Relaxed structures from a DFT study of Gd on Bi's site in SrBi2Ta2O9 (Cmc21)

They can include metastable forms and reference structures, such as a clean host or a free molecule. Learned potentials proposed many of the starting structures, and made any amorphous part.

A periodic cell (Bi15GdO72Sr8Ta16, charge +2), relaxed in HSE06 with forces of up to 0.12 eV/Å left:
112
Lattice="0 0 -11.1166 0 11.1055 -5.5583 12.5713 -2.7764 0" pbc="T T T"
O 10.465 8.395 -15.499
O 1.773 8.436 -15.386
O 6.273 8.395 -15.056
O 8.655 4.555 -14.164
O 0.007 6.724 -14.093
O 3.942 7.28 -14.067
Ta 10.5 4.186 -14.006
Sr 12.56 6.942 -13.978
Ta 2.101 6.961 -13.977
Bi 7.51 6.806 -13.521
Bi 4.938 4.004 -13.36
Bi 5.001 9.503 -13.445
O 2.118 5.457 -12.765
O 10.461 2.717 -12.735
O 10.499 8.29 -12.729
O 10.86 5.516 -12.635
O 1.691 8.279 -12.614
O 6.345 5.393 -12.336
O 6.281 8.193 -12.303
O 6.161 2.567 -12.174
O 8.684 0.922 -11.373
O 3.804 3.55 -11.424
O 12.564 1.668 -11.324
O 8.644 6.622 -11.342
O 12.561 7.198 -11.293
O 3.936 9.335 -11.311
Sr 12.56 -1.404 -11.197
Ta 10.498 1.39 -11.224
Ta 2.03 4.142 -11.228
Sr 12.562 4.189 -11.201
Ta 10.516 6.973 -11.226
Ta 2.114 9.729 -11.231
Gd 4.65 1.166 -10.823
O 6.265 2.785 -10.758
Bi 7.753 4.58 -10.759
Bi 5.05 7.081 -10.652
Bi 7.472 -1.204 -10.64
O 2.255 0.219 -10.099
O 2.133 5.641 -9.992
O 10.909 0.048 -9.858
O 10.48 2.837 -9.937
O 10.848 5.604 -9.867
O 10.424 8.409 -9.941
O 1.625 2.867 -9.834
O 1.707 8.41 -9.848
O 6.367 5.642 -9.562
O 6.177 0.058 -9.516
O 6.298 8.408 -9.538
O 3.93 1.797 -8.697
O 0.037 1.113 -8.556
O 3.948 7.297 -8.569
Ta 10.503 -1.357 -8.46
O 8.656 -0.978 -8.523
Ta 2.094 1.427 -8.452
O 8.651 4.539 -8.523
O 0.024 6.744 -8.542
Ta 2.093 6.96 -8.475
Sr 12.567 1.435 -8.431
Ta 10.492 4.194 -8.436
Sr 0.007 9.724 -8.431
Bi 7.521 1.104 -7.872
Bi 7.51 6.725 -7.856
Bi 5.003 9.481 -7.912
Bi 4.926 3.993 -7.718
O 2.13 -0.098 -7.244
O 10.529 2.732 -7.167
O 2.091 5.482 -7.217
O 10.503 8.276 -7.162
O 10.923 -0.029 -7.091
O 1.733 2.727 -7.072
O 10.906 5.534 -7.074
O 1.771 8.289 -7.055
O 6.222 2.602 -6.807
O 6.308 -0.191 -6.728
O 6.225 5.449 -6.712
O 6.237 8.197 -6.738
O 8.647 1.022 -5.87
O 3.931 3.883 -5.837
O 0.029 4.415 -5.752
O 3.975 9.624 -5.796
Sr 0.007 1.397 -5.666
Ta 10.477 1.382 -5.682
Ta 2.034 4.202 -5.663
O 8.649 6.54 -5.746
Ta 10.471 6.932 -5.658
Ta 2.077 9.724 -5.674
O 0.042 9.975 -5.7
Sr 0.012 6.962 -5.649
Bi 7.519 -1.302 -5.152
Bi 5.038 7.075 -5.104
Bi 5.056 1.525 -4.993
Bi 7.533 4.312 -5.027
O 2.114 0.119 -4.449
O 10.486 2.831 -4.396
O 2.098 5.669 -4.424
O 10.863 0.052 -4.317
O 1.74 2.858 -4.297
O 10.9 5.598 -4.306
O 6.333 0.074 -3.991
O 6.277 5.686 -3.98
O 6.237 2.903 -3.881
O 12.548 -1.631 -3.042
Ta 10.521 -1.366 -2.876
O 8.651 -0.94 -2.916
Ta 2.057 1.414 -2.892
Sr 12.554 1.424 -2.883
O 3.924 1.738 -2.879
Bi 7.654 1.005 -2.326
O 2.043 -0.069 -1.677
O 10.925 -0.033 -1.529
O 1.589 2.711 -1.534
O 6.235 -0.124 -1.197

A periodic cell (Bi15GdO72Sr8Ta16), relaxed in HSE06 with forces of up to 0.11 eV/Å left:
112
Lattice="0 0 -11.1166 0 11.1055 -5.5583 12.5713 -2.7764 0" pbc="T T T"
O 10.487 8.378 -15.521
O 1.687 8.37 -15.424
O 6.264 8.448 -15.106
O 8.655 4.543 -14.139
O 0.006 6.688 -14.085
O 3.921 7.31 -14.144
Ta 10.49 4.174 -14.015
Ta 2.085 6.943 -14.013
Sr 0 9.722 -13.998
Bi 5.034 3.992 -13.478
Bi 5.043 9.55 -13.464
Bi 7.532 6.755 -13.447
O 10.466 2.704 -12.744
O 2.128 5.465 -12.744
O 10.483 8.257 -12.745
O 1.643 2.718 -12.649
O 10.888 5.502 -12.645
O 1.691 8.271 -12.643
O 6.26 2.68 -12.355
O 6.289 5.434 -12.324
O 6.268 8.205 -12.334
O 3.881 3.618 -11.355
O 8.638 1.016 -11.331
O 0 4.416 -11.324
O 8.656 6.575 -11.349
O 3.923 9.333 -11.342
O 0.009 9.966 -11.329
Sr 12.555 -1.408 -11.226
Ta 10.48 1.377 -11.237
Ta 2.068 4.136 -11.24
Sr 0.003 6.928 -11.227
Ta 10.492 6.933 -11.238
Ta 2.087 9.71 -11.244
Gd 5.047 1.576 -10.734
Bi 7.548 4.355 -10.658
Bi 5.036 7.153 -10.691
Bi 7.513 -1.19 -10.644
O 2.121 0.08 -10.003
O 10.473 2.835 -9.958
O 2.131 5.6 -9.97
O 10.473 8.386 -9.957
O 10.888 0.036 -9.871
O 1.635 2.818 -9.866
O 10.904 5.592 -9.874
O 1.688 8.367 -9.874
O 6.309 5.712 -9.553
O 6.261 8.482 -9.557
O 6.275 0.085 -9.491
O 6.336 2.955 -9.496
O 3.905 1.769 -8.678
O 8.654 -1.039 -8.581
O 8.674 4.584 -8.569
O 0.011 6.687 -8.556
O 3.922 7.337 -8.564
Ta 10.493 -1.383 -8.461
O 0.009 1.125 -8.542
Ta 2.083 1.402 -8.469
Ta 10.502 4.18 -8.46
Ta 2.087 6.947 -8.466
Sr 0.006 9.731 -8.452
Sr 12.567 1.399 -8.439
Bi 7.509 1.204 -7.91
Bi 5.071 3.985 -7.945
Bi 7.543 6.772 -7.909
Bi 5.014 9.53 -7.896
O 2.123 -0.081 -7.21
O 10.481 2.711 -7.186
O 2.097 5.479 -7.19
O 10.478 8.254 -7.183
O 10.885 -0.053 -7.091
O 1.704 2.718 -7.089
O 10.913 5.502 -7.086
O 1.686 8.273 -7.089
O 6.239 2.622 -6.773
O 6.323 5.415 -6.794
O 6.265 8.215 -6.777
O 6.287 -0.125 -6.748
O 8.649 1.017 -5.793
O 12.57 1.614 -5.766
O 3.923 3.782 -5.767
O 8.659 6.544 -5.793
O 3.925 9.358 -5.788
O 0.009 9.96 -5.762
Sr 12.569 -1.397 -5.665
Ta 10.485 1.377 -5.683
Ta 2.095 4.153 -5.684
Sr 0.007 6.912 -5.663
Ta 10.495 6.922 -5.681
Ta 2.072 9.699 -5.684
Bi 7.534 -1.179 -5.111
Bi 5.025 1.589 -5.12
Bi 7.544 4.359 -5.125
Bi 5.028 7.13 -5.12
O 2.099 0.067 -4.414
O 10.488 2.83 -4.4
O 2.086 5.612 -4.406
O 10.873 0.032 -4.311
O 1.684 2.814 -4.312
O 10.9 5.583 -4.313
O 6.299 0.147 -3.973
O 6.254 2.922 -3.994
O 6.304 5.685 -4.003
O 12.564 -1.641 -2.986
O 8.638 -1.022 -2.99
O 3.912 1.779 -2.968
Ta 10.478 -1.378 -2.897
Ta 2.07 1.402 -2.904
Sr 12.561 1.396 -2.894
Bi 7.501 1.226 -2.325
O 2.107 -0.077 -1.641
O 10.879 -0.048 -1.526
O 6.193 -0.042 -1.15

A periodic cell (Bi15GdO72Sr8Ta16, charge +4, net moment 2 μB), relaxed in HSE06 with forces of up to 0.10 eV/Å left:
112
Lattice="0 0 -11.1166 0 11.1055 -5.5583 12.5713 -2.7764 0" pbc="T T T"
O 10.498 8.391 -15.523
O 1.867 8.346 -15.394
O 6.286 8.336 -15.036
O 8.632 4.517 -14.19
O 12.551 3.996 -14.107
Ta 10.484 4.18 -14.01
Ta 2.045 6.926 -13.974
Sr 12.565 6.939 -14.005
O 3.954 6.749 -13.916
Bi 4.787 4.655 -13.648
Bi 7.534 6.897 -13.615
Bi 5.096 9.572 -13.419
O 10.452 2.698 -12.758
O 10.487 8.262 -12.758
O 1.856 5.473 -12.73
O 1.693 2.726 -12.642
O 10.809 5.501 -12.637
O 1.762 8.294 -12.642
O 6.323 5.493 -12.456
O 6.365 8.254 -12.293
O 6.063 2.568 -11.499
O 3.915 4.054 -11.537
O 8.644 0.898 -11.379
O 12.506 1.607 -11.262
Ta 2.091 4.141 -11.256
O 8.642 6.678 -11.281
O 12.558 7.18 -11.332
O 3.982 9.394 -11.261
Sr 0.006 1.378 -11.203
Ta 10.507 1.396 -11.216
Sr 0.001 6.926 -11.231
Ta 10.598 6.995 -11.236
Ta 2.16 9.717 -11.229
Gd 4.417 0.653 -10.762
Bi 7.952 4.793 -10.718
Bi 5.059 7.049 -10.664
Bi 7.562 -1.181 -10.595
O 6.251 2.69 -10.322
O 2.218 0.1 -10.034
O 10.413 2.856 -9.963
O 2.039 5.612 -9.96
O 10.47 8.418 -9.954
O 10.856 0.037 -9.856
O 1.738 2.818 -9.885
O 10.867 5.6 -9.898
O 1.701 8.372 -9.873
O 6.383 5.658 -9.605
O 6.132 -0.042 -9.526
O 6.307 8.413 -9.543
O 3.946 1.653 -8.741
O 8.635 -1.051 -8.581
O 0.034 1.143 -8.559
O 8.676 4.653 -8.623
O 3.953 7.227 -8.612
Ta 10.508 -1.367 -8.472
O 12.547 3.96 -8.541
Sr 0.021 4.17 -8.479
Ta 2.106 6.929 -8.512
Sr 0.01 9.729 -8.461
Ta 2.111 1.403 -8.446
Ta 10.54 4.186 -8.439
Bi 5.053 9.573 -8.031
Bi 7.545 6.797 -7.861
Bi 7.577 1.195 -7.779
Bi 4.941 4.065 -7.696
O 2.114 -0.083 -7.195
O 10.471 2.724 -7.191
O 2.06 5.507 -7.188
O 10.547 8.255 -7.179
O 10.872 -0.051 -7.096
O 1.781 2.74 -7.098
O 10.89 5.53 -7.074
O 1.749 8.283 -7.089
O 6.296 2.703 -6.864
O 6.243 8.275 -6.77
O 6.333 -0.17 -6.748
O 6.169 5.574 -6.742
O 8.618 1.065 -5.864
O 12.568 1.581 -5.799
O 3.951 3.963 -5.803
O 8.611 6.626 -5.774
O 3.957 9.63 -5.78
Sr 0.03 1.406 -5.678
Ta 10.499 1.372 -5.684
Sr 12.548 4.139 -5.66
Ta 2.039 4.188 -5.675
Ta 10.438 6.923 -5.665
Ta 2.005 9.639 -5.708
O 0.055 9.921 -5.671
Bi 5.096 7.127 -5.276
Bi 7.536 -1.343 -5.196
Bi 7.553 4.23 -4.991
Bi 5.037 1.557 -4.884
O 2.044 0.058 -4.401
O 10.508 2.826 -4.418
O 1.989 5.599 -4.39
O 10.826 0.047 -4.318
O 1.761 2.821 -4.318
O 10.856 5.594 -4.32
O 6.327 0.018 -3.985
O 6.279 5.694 -4.041
O 6.258 2.932 -3.877
O 12.555 -1.593 -3.014
Ta 10.549 -1.374 -2.866
O 8.639 -0.959 -2.886
Ta 2.079 1.396 -2.897
Sr 12.549 1.412 -2.874
O 3.948 1.588 -2.948
Bi 7.726 0.926 -2.363
O 2.046 -0.039 -1.607
O 10.901 -0.041 -1.528
O 6.176 -0.022 -1.244

A periodic cell (Bi15GdO72Sr8Ta16, charge +4), relaxed in DD-RSH-CAM with forces of up to 0.11 eV/Å left:
112
Lattice="0 0 -11.1166 0 11.1055 -5.5583 12.5713 -2.7764 0" pbc="T T T"
O 10.507 8.345 -15.491
O 1.772 8.379 -15.418
O 6.309 8.379 -15.036
O 8.71 4.541 -14.219
O 3.943 7.251 -14.104
Ta 10.537 4.173 -14.002
O 0.04 6.716 -14.049
Ta 2.106 6.933 -13.962
Sr 0.008 9.704 -13.99
Bi 5.108 4.211 -13.671
Bi 7.562 6.89 -13.524
Bi 5.043 9.513 -13.384
O 10.512 2.728 -12.698
O 1.66 2.757 -12.659
O 2.185 5.479 -12.687
O 10.868 5.524 -12.652
O 10.458 8.294 -12.699
O 1.714 8.299 -12.636
O 6.429 5.425 -12.461
O 6.332 8.217 -12.292
O 5.859 2.81 -12.023
O 3.787 3.116 -11.403
O 8.666 0.951 -11.307
O 0.062 4.462 -11.297
O 8.667 6.506 -11.319
O 12.531 7.17 -11.304
O 3.941 9.4 -11.332
Sr 12.568 -1.435 -11.222
Ta 10.454 1.368 -11.22
Ta 1.905 4.146 -11.22
Sr 12.55 4.211 -11.227
Ta 10.57 6.974 -11.222
Ta 2.111 9.716 -11.239
O 5.097 3.294 -10.949
Gd 4.523 0.845 -10.779
Bi 7.74 4.688 -10.769
Bi 5.009 7.128 -10.581
Bi 7.551 -1.174 -10.542
O 2.198 0.143 -10.04
O 10.933 0.037 -9.884
O 10.546 2.815 -9.923
O 2.22 5.551 -9.946
O 10.895 5.591 -9.877
O 1.722 8.363 -9.896
O 10.436 8.382 -9.909
O 1.595 2.828 -9.839
O 6.376 5.734 -9.59
O 6.25 8.497 -9.558
O 6.229 0.079 -9.523
O 3.902 1.685 -8.695
O 8.688 -1.001 -8.603
O 8.698 4.574 -8.589
O 0.078 6.739 -8.567
O 3.947 7.306 -8.618
O 12.565 -1.666 -8.535
Ta 10.551 -1.38 -8.464
Ta 10.511 4.194 -8.458
Ta 2.081 6.933 -8.481
Sr 0.04 9.729 -8.456
Ta 2.086 1.421 -8.445
Sr 12.546 1.421 -8.416
Bi 4.996 9.474 -7.893
Bi 7.566 1.149 -7.801
Bi 7.515 6.742 -7.812
Bi 4.959 3.996 -7.636
O 2.05 -0.063 -7.184
O 10.57 2.759 -7.152
O 2.087 5.526 -7.163
O 10.905 -0.032 -7.103
O 1.75 2.75 -7.09
O 10.943 5.535 -7.099
O 1.808 8.316 -7.091
O 10.515 8.293 -7.136
O 6.249 2.591 -6.809
O 6.19 8.161 -6.766
O 6.374 -0.218 -6.734
O 6.278 5.422 -6.714
O 8.67 1.068 -5.882
O 3.938 3.889 -5.802
O 0.036 4.377 -5.764
O 8.679 6.477 -5.752
O 3.962 9.669 -5.752
Sr 0.025 1.395 -5.674
Ta 10.507 1.376 -5.685
Ta 2.031 4.184 -5.658
Sr 0.014 6.921 -5.664
Ta 10.507 6.905 -5.667
Ta 2.032 9.675 -5.675
O 0.052 9.946 -5.725
Bi 7.525 -1.306 -5.164
Bi 7.654 4.357 -5.054
Bi 5.048 7.129 -5.071
Bi 5.056 1.521 -4.957
O 2.009 0.051 -4.391
O 10.557 2.799 -4.373
O 2.067 5.603 -4.365
O 10.857 0.031 -4.33
O 1.719 2.824 -4.32
O 10.944 5.568 -4.327
O 6.403 0.128 -4.017
O 6.313 5.67 -3.986
O 6.236 2.977 -3.896
O 12.533 -1.592 -2.992
O 3.913 1.668 -3.042
Ta 10.548 -1.371 -2.868
O 8.677 -0.879 -2.863
Ta 2.074 1.404 -2.903
Sr 12.548 1.409 -2.923
Bi 7.639 0.93 -2.331
O 2.056 -0.001 -1.607
O 10.937 0.001 -1.516
O 6.215 -0.116 -1.223

A periodic cell (Bi15GdO72Sr8Ta16, charge +2), relaxed in DD-RSH-CAM with forces of up to 0.18 eV/Å left:
112
Lattice="0 0 -11.1166 0 11.1055 -5.5583 12.5713 -2.7764 0" pbc="T T T"
O 10.497 8.384 -15.5
O 1.784 8.417 -15.427
O 6.273 8.384 -15.04
O 8.677 4.523 -14.178
O 0.006 6.75 -14.116
O 3.924 7.256 -14.081
Ta 10.525 4.191 -14.011
Ta 2.085 6.966 -13.986
Sr 12.563 6.956 -13.999
Bi 7.516 6.804 -13.473
Bi 5.021 9.477 -13.4
Bi 4.935 4.002 -13.303
O 10.501 2.745 -12.721
O 2.064 5.507 -12.732
O 10.865 5.534 -12.661
O 1.679 8.31 -12.65
O 10.509 8.308 -12.717
O 6.392 5.346 -12.353
O 6.268 8.152 -12.298
O 6.104 2.538 -12.192
O 8.713 0.92 -11.387
O 3.79 3.612 -11.436
O 8.66 6.585 -11.359
O 3.91 9.371 -11.35
O 12.558 1.663 -11.327
O 12.546 7.186 -11.295
Sr 12.559 -1.406 -11.217
Ta 10.524 1.394 -11.223
Ta 2.009 4.153 -11.233
Sr 12.563 4.195 -11.22
Ta 10.527 6.978 -11.23
Ta 2.095 9.736 -11.244
Gd 4.687 1.083 -10.8
O 6.249 2.782 -10.803
Bi 7.745 4.583 -10.749
Bi 5.033 7.065 -10.579
Bi 7.519 -1.232 -10.55
O 2.139 0.182 -10.049
O 2.091 5.613 -9.962
O 10.917 0.047 -9.877
O 10.505 2.829 -9.922
O 1.609 2.853 -9.861
O 10.853 5.595 -9.886
O 1.711 8.396 -9.881
O 10.435 8.39 -9.933
O 6.378 5.652 -9.577
O 6.256 8.441 -9.556
O 6.221 0.039 -9.514
O 3.897 1.746 -8.717
O 8.682 -0.994 -8.572
O 0.033 6.785 -8.552
O 3.932 7.265 -8.602
Ta 10.538 -1.358 -8.464
O 0.001 1.142 -8.548
Ta 2.075 1.437 -8.463
O 8.676 4.558 -8.505
Ta 2.071 6.966 -8.483
Sr 0.015 9.738 -8.458
Sr 12.563 1.45 -8.444
Ta 10.504 4.206 -8.444
Bi 7.529 1.1 -7.813
Bi 7.523 6.686 -7.783
Bi 5.024 9.483 -7.84
Bi 4.954 3.966 -7.683
O 2.061 -0.049 -7.21
O 10.577 2.762 -7.158
O 2.034 5.536 -7.183
O 10.556 8.304 -7.156
O 10.916 -0.012 -7.108
O 1.722 2.764 -7.105
O 10.925 5.554 -7.096
O 1.797 8.332 -7.085
O 6.194 2.54 -6.808
O 6.353 -0.253 -6.732
O 6.247 5.398 -6.698
O 6.191 8.144 -6.72
O 8.666 1.065 -5.888
O 3.912 3.914 -5.858
O 0.024 4.395 -5.753
O 8.677 6.564 -5.795
O 3.955 9.804 -5.805
Sr 0.009 1.399 -5.689
Ta 10.496 1.391 -5.688
Ta 2.021 4.206 -5.674
Ta 10.496 6.936 -5.671
Sr 0.011 6.96 -5.67
Ta 2.046 9.736 -5.682
O 0.038 9.955 -5.706
Bi 7.505 -1.314 -5.116
Bi 7.543 4.264 -4.96
Bi 5.067 7.034 -5.042
Bi 5.049 1.508 -4.922
O 2.07 0.091 -4.424
O 10.518 2.817 -4.384
O 2.063 5.64 -4.399
O 10.848 0.048 -4.339
O 1.734 2.846 -4.329
O 10.899 5.596 -4.327
O 6.362 0.096 -3.995
O 6.33 5.695 -3.976
O 6.206 2.924 -3.893
O 12.537 -1.599 -3.075
Ta 10.536 -1.361 -2.885
O 8.67 -0.939 -2.914
Ta 2.029 1.424 -2.905
Sr 12.55 1.436 -2.904
O 3.899 1.714 -2.91
Bi 7.694 0.968 -2.279
O 1.959 -0.012 -1.652
O 10.935 -0.012 -1.552
O 1.589 2.746 -1.564
O 6.289 -0.167 -1.205

A periodic cell (Bi15GdO72Sr8Ta16), relaxed in DD-RSH-CAM with forces of up to 0.12 eV/Å left:
112
Lattice="0 0 -11.1166 0 11.1055 -5.5583 12.5713 -2.7764 0" pbc="T T T"
O 10.523 8.353 -15.509
O 1.683 8.353 -15.449
O 6.234 8.484 -15.107
O 8.682 4.531 -14.163
O 3.896 7.295 -14.167
O 0.007 6.699 -14.096
Ta 10.511 4.174 -14.023
Ta 2.067 6.94 -14.02
Sr 0.002 9.724 -14.014
Bi 5.023 3.994 -13.428
Bi 7.537 6.751 -13.391
Bi 5.042 9.55 -13.41
O 10.504 2.728 -12.73
O 2.093 5.488 -12.73
O 10.893 5.515 -12.67
O 1.686 8.284 -12.668
O 10.524 8.283 -12.731
O 6.217 2.641 -12.362
O 6.323 5.395 -12.333
O 6.238 8.169 -12.339
O 3.858 3.612 -11.373
O 8.683 6.592 -11.372
O 3.896 9.344 -11.366
O 8.664 1.031 -11.348
O 0.001 4.402 -11.334
Ta 2.067 9.708 -11.25
O 0.008 9.95 -11.339
Sr 12.556 -1.412 -11.243
Ta 10.5 1.376 -11.244
Ta 2.05 4.131 -11.247
Sr 0.004 6.925 -11.244
Ta 10.513 6.933 -11.244
Gd 5.055 1.579 -10.706
Bi 7.519 -1.185 -10.585
Bi 7.556 4.369 -10.593
Bi 5.033 7.168 -10.641
O 2.079 0.049 -9.985
O 2.097 5.575 -9.956
O 10.892 0.024 -9.895
O 1.632 2.804 -9.892
O 10.51 2.811 -9.945
O 10.909 5.578 -9.899
O 1.682 8.352 -9.898
O 10.51 8.363 -9.944
O 6.347 5.762 -9.56
O 6.223 8.529 -9.562
O 6.308 0.119 -9.483
O 6.314 2.992 -9.498
O 3.88 1.753 -8.699
O 8.68 -1.054 -8.609
O 0.006 1.138 -8.557
O 8.702 4.575 -8.593
O 0.012 6.7 -8.568
O 3.896 7.334 -8.585
Ta 10.516 -1.384 -8.469
Ta 2.069 1.401 -8.476
Sr 12.568 1.399 -8.455
Ta 10.524 4.179 -8.466
Ta 2.07 6.947 -8.473
Sr 0.006 9.732 -8.469
Bi 7.508 1.199 -7.859
Bi 5.075 3.966 -7.902
Bi 7.544 6.765 -7.855
Bi 5.006 9.521 -7.838
O 2.08 -0.056 -7.191
O 10.519 2.736 -7.172
O 2.061 5.504 -7.176
O 10.514 8.277 -7.17
O 10.888 -0.04 -7.117
O 1.692 2.733 -7.114
O 10.919 5.515 -7.11
O 1.683 8.287 -7.114
O 6.202 2.578 -6.773
O 6.358 5.371 -6.804
O 6.232 8.179 -6.781
O 6.326 -0.166 -6.746
O 8.677 1.025 -5.811
O 12.568 1.601 -5.778
O 3.894 3.783 -5.789
O 8.685 6.55 -5.812
O 3.899 9.377 -5.807
O 0.008 9.945 -5.776
Sr 12.568 -1.4 -5.681
Ta 10.505 1.375 -5.689
Ta 2.075 4.148 -5.691
Sr 0.008 6.907 -5.679
Ta 10.514 6.92 -5.688
Ta 2.051 9.698 -5.689
Bi 7.538 -1.167 -5.051
Bi 5.016 1.601 -5.064
Bi 7.546 4.371 -5.074
Bi 5.028 7.133 -5.061
O 2.062 0.04 -4.396
O 10.523 2.807 -4.387
O 2.05 5.585 -4.393
O 10.878 0.018 -4.333
O 1.675 2.797 -4.336
O 10.907 5.57 -4.337
O 6.337 0.194 -3.971
O 6.215 2.971 -3.996
O 6.335 5.723 -4.008
O 12.562 -1.629 -2.998
O 8.663 -1.03 -3.002
O 3.884 1.773 -2.988
Ta 10.497 -1.378 -2.902
Ta 2.05 1.403 -2.91
Sr 12.561 1.397 -2.911
Bi 7.501 1.212 -2.264
O 2.07 -0.049 -1.623
O 1.635 2.731 -1.556
O 10.886 -0.034 -1.549
O 6.2 -0.056 -1.135
